Simulation summary

Crystal, Symmetry, Case, experimental value, Method, Remark, Result
MoNi2Al, P4/mmm, -, -, DFT-PBEsol, -, elastic Debye temperature θ_D 501.8 K
Sr4Ti3O10, I4/mmm, "+1.6% biaxial strain in the (110) plane, other dimensions held", "Sr4Ti3O10 (I4/mmm): band gap 3.39 eV (film, 49.3 nm, in the basal plane, ellipsometry and reflectivity)", DFT-HSE06, -, calculated band gap E_g 3.23 eV
ScAlRh2, Fm-3m, lattice fixed to that of ScZrRh2, -, rev-vdW-DF2, without LO-TO splitting, highest-frequency Γ mode without LO–TO splitting 228 1/cm
Sr2OI2, Ibam, -, -, r2SCAN+D4, -, static dielectric constant κ 9.7
MgIr3, Imm2, "biaxially strained by -2.25% in the (001) plane, cell otherwise fixed", -, DFT-PBEsol, without LO-TO splitting, highest-frequency Γ mode without LO–TO splitting 384 1/cm
BeGeSb2, I-42d, -, -, DFT-PBEsol, -, atomic volume 25.0 Å³/atom
Cs2RbPF6, Fm-3m, -, -, SOGGA, without LO-TO splitting, highest-frequency Γ mode without LO–TO splitting 473 1/cm
Fe2Al3Ga, C2, -, -, MN15, -, calculated smallest direct gap 2.700 eV
FeMn3B2, Fmm2, "biaxially strained by +2% in the (001) plane, cell otherwise fixed", -, HSE12s, -, calculated band gap E_g 0.00 eV
Li2CaGeSe2S2, Fmm2, -, -, DFT-PBEsol, -, directional harmonic mean hole mass ⟨1/m_h*⟩⁻¹ 0.602 m_0; isotropic shear modulus μ (Hill approximation) 19.46 GPa; Young's modulus E in the Hill approximation 49.46 GPa; Poisson's ratio (Voigt–Reuss–Hill average) 0.271; aggregate compressional wave velocity V_P 4.192 km/s
AgGa3As2Se2, P-4m2, -, -, DFT-PBEsol, -, bulk elastic modulus 64 GPa
Sc3HfAl2Rh6, Immm, -, -, BLYP, doubtful: it includes the strain energy of another functional's geometry, mixing energy relative to ScHfRh2 and ScAlRh2 in the Fm-3m structure 10.02 meV/atom
CdRuF6, R-3, -, -, DFT-r2SCAN, "doubtful: the run may have ended in a false, metastable or unconverged electronic or spin state", calculated band gap E_g 0.00 eV
InGa5ScSb7, R3m, -, -, DFT-r2SCAN, -, lowest zone-center optical phonon frequency (negative if imaginary) 16.35 1/cm
CoPt, P4/nmm, -, CoPt (P4/mmm): formation enthalpy -25 kJ/mol (thermochemical compilation), DFT-r2SCAN, -, E_f -0.09 eV per atom
TaCoGe, P63mc, -, -, DFT-PBEsol, -, second-order elastic constant C44 110.8 GPa; Drude plasma frequency for light polarized in the basal plane 1.709 eV; orientation-averaged ρλ product 50.82 10⁻¹⁶ Ω m²; basal-plane resistivity scaling figure of merit (ρ_0λ) 58.84 10⁻¹⁶ Ω m²; product of resistivity and electron mean free path along the c direction 39.93 10⁻¹⁶ Ω m²; Poisson's ratio (Voigt–Reuss–Hill average) 0.279
Si6CGe5, C2, -, -, N12, doubtful: it includes the strain energy of another functional's geometry, E_f 0.13 eV per atom
TaB, Cmcm, +1.6% biaxial strain in the (001) plane, unstrained TaB (Cmcm): volume 11.21 Å³/atom (diffraction), DFT-HSE06, -, atomic volume 11.4 Å³/atom
rhombohedral InSe, -, -1.6% [11-20] uniaxial strain, -, rev-vdW-DF2, -, atomic volume 29.7 Å³/atom
Bi4Se3, R-3m, -, -, r2SCAN+D3(BJ), -, a-axis lattice constant 4.260 Å; c lattice constant 82.39 Å; density ρ 8.254 g/cc; ⟨d_NN⟩ 2.940 Å
NaLi2BiI6, R3, -1.5% biaxial strain parallel to (0001), -, DFT-PBEsol, -, atomic volume 33.8 Å³/atom
Mg2CuGaS4, I-42m, -, -, DFT-r2SCAN, -, E_f -1.17 eV per atom
KInRuH6, P312, -, -, DFT-PBEsol, -, second-order elastic constant C33 48.37 GPa; second-order elastic constant C44 2.31 GPa; Poisson's ratio (Voigt–Reuss–Hill average) 0.370
MgTlO6I, P312, -, -, MACE-MPA-0 (machine-learned potential), -, second-order elastic constant C44 33.41 GPa; Poisson's ratio (Voigt–Reuss–Hill average) 0.314; aggregate compressional wave velocity V_P 5.049 km/s; transverse acoustic velocity v_T in polycrystalline form 2.630 km/s; elastic Debye temperature θ_D 375.0 K